Computed values

With r²SCAN, we obtain for PtPdGeSi in Pmc21 (-0.8% uniaxial strain along [001]) a distance from Pt to its farthest first-shell neighbor of 2.967 Å and a ⟨ε_⊥⟩ of 0.265 %. With PBE+D3(BJ), we obtain for SrBiS2F in P4/nmm a minimum optical phonon frequency ω_min at the Γ point (imaginary modes negative) of 20.29 cm^-1. With DFT-LDA, we obtain for rock-salt InN in Fm-3m a calculated band gap E_g of 0.18 eV. In the lab, InN (P63mc) shows a band gap of 0.7 eV (approximate). Calculations on La4Ti3O12 in R-3 (-2.25% biaxial strain in the (0001) plane) with GGA-PBE yield a calculated E_g^dir of 3.151 eV. As measured, unstrained La4Ti3O12 (R-3) has a band gap of 3.95 eV (powder, diffuse reflectance onset). With PET-OMat-S (machine-learned potential), we obtain for Hf3GeO8 in Cmmm (at 12 GPa) a mean atomic volume of 10.1 Å³ per atom. Calculations on Ca2Sc2CAs2 in P-6m2 (under uniaxial strain of +3.6% in the [0001] direction) with RPBE yield an energy difference ΔE with respect to the unstrained lattice of 8.504 meV/atom and a uniaxial normal stress (compression negative) of 3.127 GPa. With DFT-LDA, we obtain for the titanium nitride TiN (under uniaxial strain of -0.75% in the [110] direction) a mean atomic volume of 9.0 Å³ per atom. In experiments on unstrained TiN (Fm-3m), the volume is 9.51 Å³/atom (diffraction). Calculations on the silver magnesium gallium selenide AgMg2GaSe4 in Pmn2_1 (biaxially strained by +3.6% in the (010) plane) with r2SCAN+D4 yield an energy difference ΔE with respect to the unstrained lattice of 16.13 meV/atom and an average of the two in-plane principal stresses (tension taken as positive) of 2.818 GPa. Calculations on Si in Pm-3m with GGA-PBEsol yield a bulk modulus B_0 of 110 GPa. When Si (Fd-3m) is measured, the bulk modulus is 98 GPa (isothermal). Calculations on Ga2AlP2Sb in P3m1 with GGA-PBEsol yield a modulus of rigidity (Hill average) of 38.17 GPa, a Young's modulus (Voigt–Reuss–Hill average) of 96.92 GPa, an elastic stiffness coefficient c11 of 125.0 GPa, an elastic stiffness coefficient c12 of 47.62 GPa, an elastic stiffness coefficient c13 of 35.21 GPa and an elastic stiffness coefficient c33 of 144.8 GPa. With optB88-vdW, we obtain for the zirconium tungsten sulfide ZrWS4 in P2/m an average DOS within approximately ±0.2 eV of the Fermi level of 0.587 states/eV per atom. Calculations on Ge2N2O in Cmc2_1 (ε_biax = -3.6% in the (100) plane, all other strains zero) with GGA-PBEsol yield an average electron effective mass of 0.32 m₀.